* monoclinic Ba₂Ru₃O₈ in No. 12, (001)-plane biaxial strain: -2.4%: MACE-MPA-0 (machine-learned potential) average volume per atom 15 A^3/atom
* Mg2Au5P2 in P4/mmm: MS-B86bl electronic density of states near the Fermi level (within about 0.2 eV) 0.211 states/eV per atom
* tetragonal LiFe₂B₂ in No. 139: r2SCAN meta-GGA average volume per atom 10 A^3/atom
* calcite-type indium orthoborate in No. 167: PET-OMat-S (machine-learned potential) average volume per atom 11 A^3/atom; vs experiment: volume = 10.36 Å³/atom (296 K, diffraction)
* rhombohedral InAlO₃ in No. 161, (0001)-plane biaxial strain: -1%: HSE06 hybrid DFT electron effective mass 0.32 mₑ
* rhombohedral MnRu₂Ga in No. 166, (101̄0)-plane biaxial strain: -0.75%: GGA-PBEsol magnetic moment per atom 0.0 Bohr magnetons per atom
* Nb5Te4 in I4/m, +1% biaxial strain in the (001) plane: r2SCAN+rVV10 electronic density of states near the Fermi level (within about 0.2 eV) 0.550 states/eV per atom
* rhombohedral ordered LaAl₀.₅In₀.₅O₃ in No. 148: vdW-DF-cx (remark: doubtful) hole effective mass m_h* harmonically averaged over directions 1.536 mₑ